Simulation summary

Calculations on tetragonal Sc$_5$HfAu$_4$ [P4/mmm] with PBEsol yield an E$_f$ of -0.65 eV atom⁻¹.
Calculations on orthorhombic La$_3$NdTe$_4$Cl$_4$ [Pmm2] with PBEsol yield a density ρ of 6.201 g/cm³ and an average nearest-neighbor distance of 3.057 angstrom.
In the lab, unstrained AgAlS2 (P3m1) shows a volume of 18.14 Å³/atom (diffraction). Calculations on orthorhombic AgAlS$_2$ [Pna2$_1$] (+1.5% uniaxial deformation along [001]) with r2SCAN+SOC yield a volume per atom of 21.4 Å³/atom.
With PBEsol, we obtain for CuFe2IO6 [R3] (remark: not the ground state) a volume per atom of 11.3 Å³/atom.
With PBEsol, we obtain for rhombohedral Ca$_2$PtNiO$_6$ [R$\bar{3}$] a density ρ of 6.613 g/cm³, an average nearest-neighbor distance of 1.984 angstrom, a lattice parameter along the a axis of 5.461 angstrom, a lattice parameter c of 12.54 angstrom and a Ca-site bond length averaged over the 9 nearest neighbours of 2.524 angstrom.
With HSE06, we obtain for tetragonal RaAgSF [P4/nmm] (+3% uniaxial deformation along [001]) a computed E$_{gap}$ of 2.23 eV.
Calculations on trigonal PbMn$_2$F$_6$ [P$\bar{3}$1m] with PBEsol yield an E$_f$ of -2.28 eV atom⁻¹.
With PET-OMat-S (machine-learned potential), we obtain for RhCu [Pm-3m] a bulk modulus of 173 GPa.
With DD-r2SCANH, we obtain for rorisite (CaFCl) ((001) in-plane biaxial strain of -1.2%) a computed E$_{gap}$ of 9.24 eV.
With SG4, we obtain for rhombohedral TiNb$_2$Ru$_4$Al [R$\bar{3}$m] (R$\bar{3}$m ordered phase, 100% dissimilar pairs) a N(E) within ~0.4 eV of E$_F$ of 0.592 states/eV per atom.
Calculations on tetragonal Pb$_2$ZnSnTe$_4$ [P4/mmm] (under an applied pressure of 1.5 GPa) with r2SCAN yield a volume per atom of 30.8 Å³/atom.
With MACE-MPA-0 (machine-learned potential), we obtain for hexagonal Na$_2$PbSnO$_4$ [P$\bar{6}$m2] a second-order elastic constant C$_{11}$ of 77.70 GPa, a second-order elastic constant C$_{12}$ of 79.99 GPa, a second-order elastic constant C$_{13}$ of 19.29 GPa, a second-order elastic constant C$_{33}$ of 118.8 GPa and a second-order elastic constant C$_{44}$ of 35.31 GPa.
With r2SCAN, we obtain for tetragonal Co$_3$Ga$_2$Al [P4/mmm] a N(E) within ~0.4 eV of E$_F$ of 0.555 states/eV per atom.
Calculations on Hf4Mn [I4/m] with MACE-MPA-0 (machine-learned potential) yield an E$_f$ of -0.05 eV atom⁻¹.
With r2SCAN, we obtain for orthorhombic Pd$_6$AuCu$_2$Sn$_3$ [Pmmm] ((010) in-plane biaxial strain of -1.5%) a volume per atom of 15.7 Å³/atom.
With rSCAN, we obtain for cubic Rh$_2$AgGe [Fm$\bar{3}$m] a volume per atom of 14.5 Å³/atom.